Simulation summary

Calculations on In3Al4P4As3 in R3m with GFN1-xTB (tight binding) (remark: without LO-TO splitting) yield a highest Γ-point phonon frequency of 417 cm^-1. Calculations on SbBN2 in #164 with rev-vdW-DF2 (remark: without LO-TO splitting) yield a highest Γ-point phonon frequency of 734 cm^-1. With PET-OMat-S (machine-learned potential), we obtain for MoSi2-type Au2Al (-2% strain applied along the [001] axis) (remark: without LO-TO splitting) a highest Γ-point phonon frequency of 172 cm^-1. With PET-OMat-S (machine-learned potential), we obtain for RbGeBrI2 in #8 (+1.2% strain applied along the [001] axis) (remark: without LO-TO splitting) a highest Γ-point phonon frequency of 184 cm^-1. With GFN1-xTB (tight binding), we obtain for PbSi2N4 in #122 (remark: without LO-TO splitting) a highest Γ-point phonon frequency of 826 cm^-1. Calculations on Cd2HfZrO6 in #225 with PBE (remark: without LO-TO splitting) yield a highest Γ-point phonon frequency of 870 cm^-1. Calculations on CaZnBiF in #129 with PET-MAD-S 1.6 (machine-learned potential) (remark: without LO-TO splitting) yield a highest Γ-point phonon frequency of 255 cm^-1. With PET-OMAD-S (machine-learned potential), we obtain for Cs2AgYI6 in #123 (remark: without LO-TO splitting) a highest Γ-point phonon frequency of 171 cm^-1. With PBEsol, we obtain for Pt2IrIn in P4/mmm (remark: without LO-TO splitting) a highest Γ-point phonon frequency of 199 cm^-1. With PET-OMat-S (machine-learned potential), we obtain for cubic strontium titanium oxide (+2% strain applied along the [001] axis) (remark: without LO-TO splitting) a highest Γ-point phonon frequency of 510 cm^-1. Experiment gives unstrained SrTiO3 (cubic perovskite, Pm-3m) a highest zone-centre phonon of 544 cm⁻¹ (single crystal, 300 K, infrared ellipsometry). With PBE, we obtain for ZrSiC2 in #186 (remark: without LO-TO splitting) a highest Γ-point phonon frequency of 782 cm^-1. Calculations on Ba2AgSb in #225 with PBE+D3(BJ) (remark: without LO-TO splitting) yield a highest Γ-point phonon frequency of 96 cm^-1. Calculations on LaGa3 in Pm-3m with r2SCAN (remark: without LO-TO splitting) yield a highest Γ-point phonon frequency of 166 cm^-1. With MACE-MPA-0 (machine-learned potential), we obtain for Hf3Si3N8 in P-6 (remark: without LO-TO splitting) a highest Γ-point phonon frequency of 788 cm^-1. With PET-OMat-S (machine-learned potential), we obtain for Sc2ZnPb in #123 (+4.5% strain applied along the [100] axis) (remark: without LO-TO splitting) a highest Γ-point phonon frequency of 215 cm^-1. Calculations on Pb2ZrTiO6 in P4/mmm with SevenNet-0 (machine-learned potential) (remark: without LO-TO splitting) yield a highest Γ-point phonon frequency of 770 cm^-1.